First-principles data

We ran DFT-PBEsol on TiNbSi(10$\bar{1}$0) surface (space group P$\bar{6}$2m) (thickness t = 17.6 Å) and found that its density of states within about 0.2 eV of the Fermi energy is 0.713 states/eV per atom.
We ran rVV10 on a (0001) film of RhPd (about 9 Å thick ({0001} on the underlying hexagonal axes), with Ni for the outermost Pd) and found that its density of states within about 0.2 eV of the Fermi energy is 2.148 states/eV per atom, its near-E$_{F}$ spin polarization is -26.94 % and its largest single-site spin moment (m$_{max}$) is 0.786 μ_B.
When CdI$_{2}$ (cadmium iodide) (space group P$\bar{3}$m1) is calculated with HSE06+D3, the unit-cell parameter a is 4.276 Å, the c-axis length is 56.45 Å, the calculated density is 5.444 g/cm³, the mean NN distance is 3.001 Å and the average layer-to-layer distance is 7.056 Å. Experimentally, it has a = 4.24, c = 54.68 Å (diffraction). Experimentally, CdI2 (α (C6), P-3m1) has a density of 5.67 g/cm³.
We ran DFT-r2SCAN on rocksaline MgWN$_{2}$ and found that its unit-cell parameter a is 2.913 Å, its c-axis length is 10.56 Å, its calculated density is 10.10 g/cm³, its mean NN distance is 2.133 Å and its average distance from W to its 6 nearest neighbors is 2.128 Å. Experimentally, it has a = 2.911, c = 10.586 Å (laboratory powder XRD).
We ran DFT-r2SCAN on Ca$_{3}$PdIn$_{3}$Ge$_{2}$ (space group P$\bar{6}$2m) and found that its density of states within about 0.2 eV of the Fermi energy is 0.246 states/eV per atom.
We ran TPSS on a neutral Se$_{\mathrm{Te}}$ center (site 2 of 3) in Pb$_{7}$SeTe$_{6}$ (space group P$\bar{1}$) (28-atom supercell, referenced to the pure elements) (remark: doubtful: it includes the strain energy of another functional's geometry) and found that its E$_{f}$ is -0.3 eV.
When Pd substituting for Pt in LaPt4Ag (space group F-43m) (1 in 16) is calculated with DFT-PBEsol, the density of states within about 0.4 eV of the Fermi energy is 0.575 states/eV per atom.
We ran r²SCAN+rVV10 on ZrCoPt$_{2}$(100) surface (space group I4/mmm) (thickness t = 7.8 Å) and found that its specific surface energy is 2.7 J m⁻².